Simulation summary

r²SCAN gives high-temperature clinoenstatite (magnesium metasilicate) an electronic permittivity of 2.68, a lowest optical vibration at Γ of 118 cm⁻¹, a highest vibration at Γ, with the longitudinal shift of 1147 cm⁻¹ and a mean frequency of the polar vibrations of 362 cm⁻¹. In experiments on MgSiO3 (Pbca), the electronic permittivity is 2.66 (along c, 60 K, polarised infrared reflectance). r2SCAN+rVV10, from the optical spectrum gives Ta2Te [P4/nmm] a plasma energy of the free electrons of 2.38 eV. r²SCAN gives cubic Mn2AuZn [Fm-3m, cubic] a spin polarisation of the current, negative for the minority spin of 0.0 %, a lowest plasma frequency of any direction of 5.67 eV, a highest plasma frequency of any direction of 5.67 eV, a resistivity times mean free path of 9.6 10⁻¹⁶ Ω m², a resistivity times mean free path, along the best axis of 9.6 10⁻¹⁶ Ω m² and a resistivity times mean free path, along the worst axis of 9.6 10⁻¹⁶ Ω m². G0W0 with spin-orbit coupling gives orthorhombic NaLi2PH2 [Pmc2_1, orthorhombic] a computed band gap of 4.06 eV. r²SCAN predicts that monoclinic LiScAs2O7 [C2, monoclinic] has a mean electron effective mass of 0.61 electron masses. r2SCAN+rVV10 gives rhombohedral chromium(III) selenide (Cr2Se3) [R-3c, rhombohedral] a formation energy of -0.82 eV per atom. When Cr2Se3 (γ) is measured, the formation enthalpy is -246.7 kJ/mol (298 K). r²SCAN gives orthorhombic Sr3Ga2TiO8 [Pca2_1, orthorhombic] a net magnetic moment of 0.00 μB per atom. r2SCAN, from the Fermi surface predicts that tetragonal BaPd2Bi2 [P4/nmm, tetragonal] has a mean plasma frequency of 3.82 eV. HSE gives rhombohedral CsYTe2 [R-3m, rhombohedral] a computed least direct gap of 2.44 eV. r2SCAN+rVV10 gives triclinic CsHgSiTe3 [P-1, triclinic] a density of 5.62 g/cm³ and a cohesive energy of 2.84 eV/atom. r2SCAN+rVV10 gives tetragonal TaPt [P4/mmm, tetragonal] a net magnetic moment of 0.00 μB per atom. r2SCAN+rVV10 gives orthorhombic RhAsS [Pmn2_1, orthorhombic] a density of 6.97 g/cm³, an energy above competing phases of 40 meV/atom and a cohesive energy of 4.71 eV/atom. In the lab, RhAsS (pyrite-type derivative) shows a density of 7.22 g/cm³ (298 K, X-ray density). r²SCAN gives cubic RhGaAs [F-43m, cubic] a density of 8.05 g/cm³, a cohesive energy of 4.12 eV/atom and a states at Fermi level of 0.401 per eV per atom. PBEsol, at 300 K with vibrations predicts that cubic NaB6 [Pm-3m, cubic] has a volume at 300 K with vibrations by PBEsol of 10.34 Å³ per atom. PBEsol, at 300 K with vibrations gives cubic ZrAuAl [F-43m, cubic] a volume at 300 K with vibrations by PBEsol of 20.54 Å³ per atom. scattering in proportion to the density of states in r2SCAN with spin-orbit coupling predicts that NaCdSb [Pnma] (temperature: 600) has a Seebeck coefficient without doping at 600 K, with scattering in proportion to the density of states of -222 μV/K.